DFT results

When YMoB4 (space group Pbam) is calculated with r2SCAN+rVV10, the energy of formation is -0.69 eV/atom.
When pyrochlore lanthanum dititanate is calculated with HSE06 hybrid DFT (remark: without LO-TO splitting), the top optical phonon is 733 cm-1.
When CdBeSi2N4 (space group I-4) is calculated with r2SCAN meta-GGA, the density is 4.80 g/cm³, the energy above competing phases is 180 meV/atom and the cohesive energy is 5.06 eV/atom.
When Mg2ZnN2 (space group I4/mmm) is calculated with HSE06 hybrid DFT, the volume is 16.0 Å³/atom.
When Zn2InGaO5 (space group P6_3/mmc) is calculated with Boltzmann equation in r2SCAN, the share of the lattice thermal conductivity that is tunnelling between modes at 300 K by the Boltzmann equation in r2SCAN is 1.15 %, the ratio of the best direction's lattice thermal conductivity to the worst's at 300 K by the Boltzmann equation in r2SCAN is 1.81, the lattice thermal conductivity in its worst direction at 300 K by the Boltzmann equation in r2SCAN is 15.14 W/(m K), the mean width of the phonons, as a share of their frequency, at 300 K by the Boltzmann equation in r2SCAN is 1.29 % and the mean lattice thermal conductivity in r2SCAN at 300 K is 23.3 W/(m K).
We ran r2SCAN meta-GGA on MgMnTi2O6 (space group R3) and found that its largest atomic moment is 4.05 μB, its magnetisation is 0.00 T and its lead of parallel spins over the best other order is -6 meV per magnetic atom.
We ran r2SCAN meta-GGA on Ca4CrN4 (space group Pnma) and found that its energy of formation is -1.05 eV/atom.
When wurtzite-stannite Cu2ZnGeS4 (space group Pmn21) is calculated with HSE06 hybrid DFT, the volume is 18.9 Å³/atom.
When Ag2CdSiSe4 (space group I-42m) is calculated with r2SCANh, of the electrons alone, at long wavelengths, the birefringence is 0.019 and the refractive index is 2.558.
We ran r2SCAN+U on rubidium molybdate (space group Pnma) and found that its volume is 20.5 Å³/atom. Measurements on Rb2MoO4 (C2/m) find a volume of 20.24 Å³/atom (diffraction).
We ran r2SCAN+U with independent particles and HSE06's gap, where absorption reaches 1 per μm on TiV2O4 (space group Fd-3m) (gap: HSE06, wavelength: 589, thickness: 30) (remark: by direct transitions alone, 0.11 eV above the indirect gap) and found that its photon energy at which absorption reaches 1 per μm is 2.18 eV.
We ran r2SCAN meta-GGA on Mg2Ti3O8 (space group P63mc) and found that its volume is 10.9 Å³/atom.